First-principles data

Formula	Space group	measured	Functional	Result
ErPt₃	Pm-3m	a = 4.05 Å (ordered Cu3Au type)	BEEF-vdW	lattice constant a 4.126 Å
alpha-SrTa₂O₆	-	a = 11.013, b = 7.632, c = 5.621 Å (diffraction, on the paper's own axes)	DFT (PBEsol)	lattice constant a 11.035 Å; lattice constant b 7.620 Å; lattice constant c 5.586 Å
Sm4GaSbS9	Aea2	a = 13.64, b = 13.983, c = 14.166 Å (293 K, diffraction, on the paper's own axes)	HSE06+D3	lattice constant a 13.494 Å; lattice constant b 13.803 Å; lattice constant c 13.994 Å
Hg3AsS4Br	P63mc	a = 7.43, c = 9.364 Å (hexagonal)	r2SCAN meta-GGA	lattice constant a 7.515 Å; lattice constant c 9.617 Å